{"formula": "FeCoPdNi", "sg": "No. 47", "xc": "DFT (PBEsol)", "magnetic moment per atom [μ_B/atom]": 1.38, "measured": "Fe0.25Co0.25Ni0.25Pd0.25 (alloy, Fm-3m): saturation moment per atom 1.478 μB (magnetization isotherm at 50 K)"}
{"formula": "KCrF₃", "sg": "No. 221", "case": "external pressure of 4 GPa", "xc": "DFT (LDA)", "magnetic moment per atom [μ_B/atom]": 0.80}
{"formula": "FeI₂", "case": "sheet, uniaxial strain of +2% parallel to the shortest primitive vector", "xc": "DFT (LDA)", "magnetic moment per atom [μ_B/atom]": 1.33}
{"formula": "V₂TaNbO₈", "sg": "No. 44", "case": "ferromagnetic", "xc": "RPBE", "magnetic moment per atom [μ_B/atom]": 0.33}
{"formula": "FeBC", "sg": "No. 186", "case": "biaxially strained by +1% in the (112̄0) plane", "xc": "DFT (PBE)", "magnetic moment per atom [μ_B/atom]": 0.89}
{"formula": "Ni₃Fe", "sg": "No. 225", "xc": "DFT (r2SCAN)", "magnetic moment per atom [μ_B/atom]": 1.17, "measured": "Ni3Fe (Cu3Au type, Pm-3m): saturation moment per atom 1.2 μB (0 K, ordered state)"}
{"formula": "Cu₂FeGeTe₄", "sg": "No. 121", "case": "external pressure of 4 GPa", "xc": "DFT (PBEsol)", "magnetic moment per atom [μ_B/atom]": 0.41}
{"formula": "FeSi", "sg": "No. 198", "case": "lattice fixed to that of RuSi", "xc": "DFT (PBE)", "magnetic moment per atom [μ_B/atom]": 0.53, "measured": "unstrained FeSi (phase not stated): saturation moment per atom 0.1 μB (5 K, disordered alloy, per Fe atom, magnetisation measurements)"}
{"formula": "namansilite (NaMnSi₂O₆)", "xc": "DFT (r2SCAN)", "magnetic moment per atom [μ_B/atom]": 0.40}
{"formula": "FeCoSb₄", "sg": "No. 10", "xc": "DFT (PBE)", "magnetic moment per atom [μ_B/atom]": 0.06}
{"formula": "Mn₂SSe", "sg": "No. 187", "case": "external pressure of 5 GPa", "xc": "DFT (PBE)", "magnetic moment per atom [μ_B/atom]": 0.00}
{"formula": "VZr2S3Se3", "sg": "P3m1", "xc": "vdW-DF-cx", "magnetic moment per atom [μ_B/atom]": 0.12}
{"formula": "Na₄RuIrO₆", "sg": "No. 5", "xc": "DFT (PBEsol)", "magnetic moment per atom [μ_B/atom]": 0.25}
{"formula": "Ca₂FeP₂O₈", "sg": "No. 12", "xc": "DFT (r2SCAN)", "magnetic moment per atom [μ_B/atom]": 0.00}
{"formula": "KLiCoO₂", "sg": "No. 12", "xc": "DFT (r2SCAN)", "magnetic moment per atom [μ_B/atom]": 0.00}
{"formula": "CoNiSi", "sg": "No. 216", "xc": "vdW-DF-cx", "magnetic moment per atom [μ_B/atom]": 0.39}